Computed values

HSE run on Na2TiO3 in #44 finished: computed smallest direct gap = 5.233 eV
r²SCAN run on indium orthoniobate in #13 finished: volume = 12 Å³ per atom [lab value: volume 11.96 Å³/atom (diffraction)]
AK13 run on MgZnSeTe in #9 finished: computed smallest direct gap = 3.423 eV
r²SCAN run on Ca4Sc6O13 in #217 finished: computed band gap = 4.2 eV
HISS run on YAlO2S in #99 finished: bulk modulus = 135 GPa
GGA-PBEsol run on AgHfPd2 in #123 finished: volume = 16 Å³ per atom
EAM (force field) run on PdPt5Ag2 in Immm finished: shear modulus (Hill average) = 63.59 GPa, Young's modulus (Hill average) = 175.8 GPa, highest zone-centre vibration of the computed cell = 219.2 cm⁻¹, energy of mixing from Pd3Ag and Pt3Ag in the Cmmm structure = 19.22 meV/atom, Poisson's ratio (Hill average) = 0.382, longitudinal speed of sound in a polycrystal = 4.309 km/s
LDA run on Sr2IrZnC in #123 finished: computed band gap = 0.0 eV
r²SCAN run on Ti2SiSb3 in P-4m2 finished: resistivity from phonons at 300 K (in the basal plane) = 28.22 μΩ cm, resistivity from phonons at 300 K (along c) = 159.1 μΩ cm, electron-phonon coupling constant λ = 0.305, electrons' mean free path at 300 K = 7.323 nm
r²SCAN run on Al2Sc2Zr in I4/mmm finished: volume = 21 Å³ per atom
r²SCAN+D3(BJ)-ATM run on Al4SiC4 in P63mc finished: lowest optical phonon at the zone centre (negative if imaginary) = 84.84 cm⁻¹, mean electronic relative permittivity = 7.102, long-wavelength refractive index (mean over directions) = 2.665, birefringence (extraordinary less ordinary index) = 0.176
LDA run on LiCu2VSe3S in #8 (remark: doubtful) finished: mean electron effective mass = 1.57 electron masses
r²SCAN run on PtSnS in #29 finished: highest zone-centre vibration of the computed cell = 330.1 cm⁻¹
r²SCAN+D3(BJ) run on 4Ha-tantalum(IV) selenide, -1% (0001) biaxial strain finished: lattice constant a = 3.413 Å, lattice constant c = 25.76 Å, density = 8.659 g/cm³, mean distance to the nearest neighbour = 2.583 Å, shortest distance from Se to its first shell of neighbours = 2.581 Å, longest distance from Se to its first shell of neighbours = 2.585 Å [lab value: unstrained TaSe2 (4H(a), P-6m2): a = 3.43, c = 25.55 Å; unstrained TaSe2 (4Ha, P-6m2): density 8.665 g/cm³]
GGA-PBEsol run on BaSnS2 in #6 (remark: doubtful) finished: mean electronic relative permittivity = 9.755, mean lattice thermal conductivity at 300 K = 2.283 W/(m K), mean lattice thermal conductivity at 300 K with a single isotope of each element = 2.315 W/(m K), long-wavelength refractive index (mean over directions) = 3.123
GGA-PBEsol run on TaNbPt4Al6 in #139 finished: volume = 15 Å³ per atom
PET-OMat-S (machine-learned potential) run on NaLiSn2Br6 in #146 finished: bulk modulus = 9 GPa
MACE-MPA-0 (machine-learned potential) run on Y3AlO in #221 finished: bulk modulus = 74 GPa
r²SCAN run on antifluorite dimagnesium silicide, uniaxially strained by +2% along [111], zero transverse strain finished: energy relative to the unstrained cell = 3.194 meV/atom, uniaxial stress, positive in tension = 2.368 GPa
HISS run on LaAg2Sn2 in #139 finished: density of states within about 0.2 eV of the Fermi level = 0.190 states/eV per atom
HSE run on AgLiHgSiSe4 in #82 finished: lattice constant a = 5.794 Å, lattice constant c = 11.91 Å, density = 5.478 g/cm³, mean distance to the nearest neighbour = 2.413 Å
r²SCAN+D3(BJ)-ATM run on L10 PdCd finished: density of states within about 0.2 eV of the Fermi level = 0.245 states/eV per atom, mean Fermi velocity = 11.24 10⁵ m/s, Drude plasma energy (mean over directions) = 7.249 eV, Drude plasma energy (in the basal plane) = 6.380 eV, Drude plasma energy (along c) = 8.732 eV, resistivity times mean free path, ρλ (mean over directions) = 11.64 10⁻¹⁶ Ω m²
HSE run on HgZn3SSe3 in #8 finished: volume = 24 Å³ per atom
HSE06+D3(BJ) run on SnPt2S4Se2 in #156 finished: lowest optical phonon at the zone centre (negative if imaginary) = 31.55 cm⁻¹
r²SCAN run on SrMo2Si2C in P4/mmm finished: lattice constant a = 4.214 Å, lattice constant c = 5.591 Å, density = 5.817 g/cm³, mean distance to the nearest neighbour = 2.361 Å
r²SCAN run on TiSi4C5 in #44 finished: shear modulus (Hill average) = 134.4 GPa, Young's modulus (Hill average) = 332.7 GPa, Poisson's ratio (Hill average) = 0.238, longitudinal speed of sound in a polycrystal = 10.78 km/s, transverse speed of sound in a polycrystal = 6.321 km/s
r²SCAN run on tetragonal platinous sulfide, -1.6% (110) biaxial strain (remark: without LO-TO splitting) finished: highest zone-center phonon frequency = 486 cm⁻¹
PET-MAD-S 1.6 (machine-learned potential) run on LaGa6Zn in P4/mmm finished: shear modulus (Hill average) = 27.00 GPa, Young's modulus (Hill average) = 72.32 GPa, elastic constant C11 = 93.10 GPa, elastic constant C12 = 71.61 GPa, elastic constant C13 = 53.50 GPa, elastic constant C33 = 133.8 GPa
GGA-PBEsol run on Sr6AlFeO2 in #225 finished: density of states within about 0.2 eV of the Fermi level = 1.120 states/eV per atom, spin polarisation near the Fermi level = -61.26 %, largest spin moment on one atom = 2.760 μB
GGA-PBEsol run on Li4CuNBrCl in Imm2 finished: shear modulus (Hill average) = 20.80 GPa, Young's modulus (Hill average) = 52.87 GPa, highest zone-centre vibration of the computed cell = 785.0 cm⁻¹, energy of mixing from Li4CuNBr2 and Li4CuNCl2 in the Immm structure = 3.522 meV/atom, Poisson's ratio (Hill average) = 0.271, longitudinal speed of sound in a polycrystal = 4.822 km/s
PET-MAD-S 1.6 (machine-learned potential) run on AgZnSn in #186 finished: formation energy = 0.1 eV per atom
HSE03 run on Mo2Si in #140 finished: computed band gap = 0.0 eV